Simulation summary

Formula, Space group, System, Functional, Remark, Electron affinity (EA) [eV], observed
MgZnO2, Pmn2_1, "(100) surface, 6.5 Å thick film", DFT (PBEsol), -, 3.57, -
C, Fd-3m, "(111) surface, 6.2 Å film, hydrogen-capped", RPBE+D3, -, 0.98, -
Hf2ZrS5Se, Cm, "2D sheet, N = 2 layers", DFT (PBE), doubtful, 5.37, -
WSeS, P-3m1, "sheet, 1 layer", optB88-vdW, doubtful, 3.55, -
GaAlO3, R-3, "(0001) surface, 17.7 Å thick film", DFT (LDA), -, 3.30, -
Ga2AlSb3, P3m1, "(11-20) surface, 4.3 Å thick film", DFT (LDA), -, 4.04, -
Sb4Se3Te3, C2/m, "2D sheet, 1 monolayer", hybrid DFT (HSE06), -, 4.39, -
CsKSe, F-43m, "(110) surface, 11.3 Å film", AM05, -, 1.39, -
zinc-blende CdS, F-43m, "(110) surface, 12.5 Å thick film", PW91, -, 4.56, "CdS (P63mc): electron affinity = 4.8 eV (single crystal, photoemission)"
MgO2, R-3m, "(11-20) surface, 6.3 Å thick film", DFT (PBE), -, 2.33, -
polar orthorhombic HfO2, Pca2_1, "(010) surface, 15.2 Å thick film", rSCAN, -, 3.46, HfO2 (phase not stated): electron affinity = 2.7 eV
rhombohedral CsGeCl3, -, "(11-20) surface, 3.9 Å thick film", DFT (PBE), -, 2.35, -
In2GaAs3, P3m1, "(11-20) surface, 6.4 Å film", DFT (PBE), -, 4.44, -
CuPt-ordered InGaSb2, -, "(11-20) surface, 4.5 Å thick film", DFT (PBE), -, 3.83, -
delafossite CuInO2, R-3m, "(11-20) surface, 6.6 Å thick film", revPBE, -, 3.98, -
Na4SnS4, P-421c, "(001) surface, 10.5 Å film", HSE06@PBE, -, 3.61, -
GaAl4Sb5, Imm2, "(010) surface, 10.9 Å thick film", AM05, -, 3.98, -
Sn3TeSSe4, -, sheet, SCAN, doubtful, 5.17, -
diamond-cubic Ge, Fd-3m, "(001) surface, slab thickness 17.1 Å, H-passivated", DFT (PBE), -, 4.14, -
Sb3N5, Cmcm, "(001) surface, 15.6 Å thick film", DFT (PBEsol), -, 5.51, -
rock-salt MgS, -, "(001) surface, 10.4 Å thick film", DFT (r2SCAN), -, 2.24, -
ScTaO4, P-1, "(010) surface, 10.2 Å film", revTPSS, -, 0.99, -
RbSbF6, R-3, "(11-20) surface, 7.7 Å thick film", HSEsol, -, 3.79, -
CdHgTe2, R3m, "(11-20) surface, 6.9 Å thick film", hybrid DFT (HSE06), -, 3.74, -
ScCu2GaO4, P-3m1, "(11-20) surface, 4.6 Å thick film", DFT (PBEsol), -, 3.56, -
SnGe2N4, P2_1/m, "(010) surface, 6.4 Å thick film", DFT (PBEsol), -, 5.48, -
epsilon-InSe, P-6m2, "sheet, 3 layers", HSEsol, -, 4.54, "InSe (layered, R3m): electron affinity = 4.45 eV (few layers)"
InGaP2, P3m1, "(11-20) surface, 10.0 Å thick film", WC, -, 3.93, -
SnGeS2Se2, Cm, "2D sheet, 1 monolayer", HSE06@PBE, -, 5.37, -
MgCd2SeTe2, P3m1, "(11-20) surface, 6.7 Å thick film", DFT (LDA), -, 4.03, -
tetragonal LaVO4, -, "(110) surface, 5.3 Å thick film", DFT (LDA), -, 4.13, -
Al3NAs2, I-4m2, "(100) surface, 7.5 Å thick film", revTPSS, -, 4.17, -